## W₄VGe₃ [I4/mcm, no. 140]
DFT (PBEsol) results
volume: 15 Å³ per atom

## cadmium zirconate [R3̄c, no. 167]
HSE06 hybrid DFT results
volume: 13 Å³ per atom

## Al₃GaInSb₅ [R3m, no. 160], ordered R3m structure with 7% unlike-atom pairs
DFT (PBEsol) results
volume: 30 Å³ per atom

## WV₃C₄ [P4/mmm, no. 123]
GFN1-xTB (tight binding) results
volume: 9 Å³ per atom

## palladium monotelluride [Fm3̄m, no. 225], under biaxial strain of +0.5% in the (001) plane
DFT (PBEsol) results
volume: 21 Å³ per atom
lab value: unstrained PdTe (P63/mmc): volume 21.17 Å³/atom (diffraction)

## PtCo₆Ge₄ [P3m1, no. 156], under biaxial strain of -1.5% in the (0001) plane
DFT (PBEsol) results
volume: 13 Å³ per atom

## CoNaC₄O₄ [I4̄m2, no. 119]
DFT (PBEsol) results
volume: 15 Å³ per atom
lab value: CoNaC4O4 (Pbcm): volume 17.49 Å³/atom (diffraction)

## Cu₃Ni₂ [Immm, no. 71]
EAM (force field) results
volume: 11 Å³ per atom

## ZnBe₂S₂Se [Cmc2₁, no. 36]
MACE-MPA-0 (machine-learned potential) results
volume: 17 Å³ per atom

## Mg2HgZnS4 [R3m], R3m order with 20% unlike pairs
HSE06 hybrid DFT results
volume: 23 Å³ per atom

## TaHfSTe₃ [P3m1, no. 156]
r2SCAN+D3(BJ) results
volume: 27 Å³ per atom

## AlNi₂V [P4/mmm, no. 123]
MS-PBEl results
volume: 12 Å³ per atom

## SnAuCo₂ [P4/mmm, no. 123], under biaxial strain of +2% in the (100) plane
r2SCAN meta-GGA results
remark: doubtful
volume: 15 Å³ per atom

## hcp elemental chromium [P6₃/mmc, no. 194]
DFT (PBEsol) results
volume: 11 Å³ per atom
lab value: Cr (Im-3m): volume 11.99 Å³/atom (diffraction)

## Cd₂Ba [Imma, no. 74]
r2SCAN+rVV10 results
volume: 31 Å³ per atom

## WTiO₅ [Pmc2₁, no. 26], ε_[100] = +0.75%, uniaxial
PET-OMAD-S (machine-learned potential) results
volume: 16 Å³ per atom